Calculated properties

Ti2Pd2GaBi in I-42d, (110) surface, 4.3 Å film; PBEsol; ionization potential: 4.23 eV
Zn2Mo3O8 in P63mc, Sn substituting for Zn (4-fold site), 1 in 4; r2SCAN (remark: doubtful: this method may have relaxed the cell to another structure than the given one); theoretical widest gap near the Fermi level: 0.620 eV; theoretical gap between filled and empty levels: 0.000 eV [experiment: undoped Zn2Mo3O8 (polar hexagonal A2Mo3O8 (kamiokite type), P63mc): band gap = 1.75 eV (single crystal, optical transmittance)]
Sn₂Te₂Se in R-3m, isolated sheet, 2 layers; optB86b-vdW (remark: doubtful: the k-mesh, or the interpolation on it, may be too coarse); density of states within about 0.2 eV of the Fermi level: 0.486 states/eV per atom
In₂SSeTe in Cm, isolated sheet, 2 layers; rVV10 (remark: doubtful); work function: 5.14 eV
Zr3PtRhPdAlIn2 in Pm; MS-B86bl (remark: doubtful: the cell and its end members may not have kept one structure); energy of mixing from Zr3Rh2PdAlIn2 and Zr3Pt2PdAlIn2 in the Amm2 structure: -7.065 meV/atom
B8 BaO, (11-20) slab, 3.7 Å film; r2SCAN; theoretical band gap: 1.45 eV [experiment: bulk BaO (phase not stated): band gap = 3.8 eV (123 to 303 K)]
Ru₃Nb₂Y in P4/mmm; r2SCAN; density of states within about 0.2 eV of the Fermi level: 0.780 states/eV per atom
PdAuIn2 in Fm-3m, (110) surface, 11.7 Å film; TM; work function: 4.38 eV
Sr2TiPbO6 in P21/c, neutral O vacancy (site 1 of 3), 40-atom cell; HSE06; theoretical widest gap near the Fermi level: 2.448 eV; theoretical gap between filled and empty levels: 2.448 eV
Sn₄Cu₃AgNi₈ in P4/mmm; r2SCAN; lattice constant a: 4.249 Å; lattice constant c: 11.78 Å
In₉La₂Ca in P4/mmm, neutral point defect V_La, 24-atom cell; r2SCAN; density of states within about 0.4 eV of the Fermi level: 0.513 states/eV per atom
HgGa4P4Se in Cm, Sn substituting for P (site 1 of 4), 1 in 12; r2SCAN; lattice constant a: 6.808 Å; lattice constant b: 3.932 Å; lattice constant c: 16.74 Å; mean distance from the doped site to its 4 nearest neighbours: 2.589 Å; change in volume per atom: 2.435 %